Cd5MgSe6 (#146) / SevenNet-l3i5+D3(BJ) (machine-learned potential) / volume 28.3 Å³ per atom
InCdLi2 (#216) / r2SCAN meta-GGA / volume 19.0 Å³ per atom
VBa2O4 (#139) / HSE06 hybrid DFT / volume 15.0 Å³ per atom
YNiAs (P-6m2) / GGA-PBEsol / volume 17.8 Å³ per atom
NbW3 (#25) / r2SCAN+rVV10+SOC / volume 16.5 Å³ per atom
zinc-blende cobalt mononitride / DFT-LDA / volume 9.1 Å³ per atom
Ga2Ni2NbTa (#115) / SevenNet-l3i5 (machine-learned potential) / volume 15.7 Å³ per atom
In6N3PAs2 (P31m), at 8 GPa / r2SCAN+D3(BJ)-ATM / volume 19.3 Å³ per atom
iron platinum (FePt) (#38) / MACE-MPA-0 (machine-learned potential) / volume 14.1 Å³ per atom; vs lab value: FePt (P4/mmm): volume 13.70 Å³/atom (diffraction)
BiRb2KF6 (#146) / SCAN+rVV10 / volume 20.8 Å³ per atom; vs lab value: BiRb2KF6 (Fm-3m): volume 20.56 Å³/atom (diffraction)
FeNaO6Br (#149) / HSE06 hybrid DFT / volume 11.7 Å³ per atom
GaGe2Sb (#122) / GGA-PBEsol / volume 25.9 Å³ per atom